Computed values

Pd<sub>3</sub>Al<sub>4</sub>Ge [No. 166] | r²SCAN | mean atomic volume 17 Å³ per atom
NiO<sub>2</sub> (nickel dioxide) [No. 58] | r²SCAN | mean atomic volume 9 Å³ per atom
Li<sub>2</sub>FeO<sub>3</sub> [No. 12] | r2SCAN+U | mean atomic volume 9 Å³ per atom
Ta<sub>2</sub>Co<sub>2</sub>GaSb [No. 26] | r2SCAN+rVV10 | mean atomic volume 15 Å³ per atom
MoO<sub>3</sub> (molybdenum trioxide) [No. 62] | HSE | mean atomic volume 15 Å³ per atom [measured: volume = 12.69 Å³/atom (diffraction)]
BaSr2(O2)3 [C2/m] | r²SCAN | mean atomic volume 15 Å³ per atom
Li<sub>2</sub>LaAlTe<sub>4</sub> [No. 121] | r2SCAN+rVV10 | mean atomic volume 29 Å³ per atom
SrNd<sub>2</sub>O<sub>4</sub> [No. 62] | r²SCAN | mean atomic volume 16 Å³ per atom
BiIrSe [No. 31] | r2SCAN+rVV10 | mean atomic volume 22 Å³ per atom
Nb<sub>3</sub>I<sub>6</sub>F [No. 64] | r2SCAN+rVV10 | mean atomic volume 33 Å³ per atom
Ca<sub>3</sub>Sc<sub>9</sub>O<sub>16</sub> [No. 6] | r²SCAN | mean atomic volume 12 Å³ per atom
Na<sub>9</sub>Li<sub>3</sub>BiNb<sub>3</sub>O<sub>16</sub> [No. 160] | r²SCAN | mean atomic volume 12 Å³ per atom
LiIrPt<sub>3</sub>Zn<sub>3</sub> [No. 166] | r²SCAN | mean atomic volume 14 Å³ per atom
ScMg<sub>2</sub> [No. 129] | r²SCAN | mean atomic volume 23 Å³ per atom
ErPdSb [No. 186] | r²SCAN | mean atomic volume 22 Å³ per atom
Ni<sub>6</sub>TiO<sub>8</sub> [No. 63] | HSE | mean atomic volume 10 Å³ per atom
KH<sub>2</sub>S<sub>3</sub> [No. 1] | r2SCAN+rVV10 | mean atomic volume 22 Å³ per atom
Sr2MgSe3 [Cmc21] | r2SCAN+rVV10 | mean atomic volume 28 Å³ per atom
wurtzite BeTe [P63mc] | r2SCAN+rVV10 | mean atomic volume 22 Å³ per atom
Ca<sub>5</sub>La<sub>2</sub>O<sub>8</sub> [No. 71] | r²SCAN | mean atomic volume 16 Å³ per atom
VS<sub>2</sub> (vanadium disulfide) [No. 164] | rev-vdW-DF2 | mean atomic volume 17 Å³ per atom
MgCdFe15Ge7O32 [R3m] | r2SCAN+U | mean atomic volume 11 Å³ per atom
NaMgAlB26C6N20 [P312] | r²SCAN | mean atomic volume 9 Å³ per atom
Bi<sub>12</sub>BO<sub>20</sub> [No. 197] | r2SCAN+rVV10 | mean atomic volume 15 Å³ per atom
Li<sub>2</sub>PrNdTe<sub>4</sub> [No. 10] | r²SCAN | mean atomic volume 31 Å³ per atom
Zn<sub>2</sub>NiRe<sub>2</sub>TeO<sub>14</sub> [No. 163] | r2SCAN+rVV10 | mean atomic volume 13 Å³ per atom
LuAcSe<sub>3</sub> [No. 62] | r2SCAN+rVV10 | mean atomic volume 28 Å³ per atom
YGe3 [R-3m] | r²SCAN | mean atomic volume 22 Å³ per atom
Lu<sub>2</sub>OF<sub>4</sub> [No. 26] | r²SCAN | mean atomic volume 12 Å³ per atom
Li<sub>7</sub>Ag<sub>32</sub>AuF<sub>40</sub> [No. 75] | r²SCAN | mean atomic volume 13 Å³ per atom
Na<sub>2</sub>ZnNiO<sub>4</sub> [No. 13] | r2SCANh | mean atomic volume 10 Å³ per atom
BaMn<sub>4</sub>FeGaAs<sub>2</sub> [No. 123] | r²SCAN | mean atomic volume 19 Å³ per atom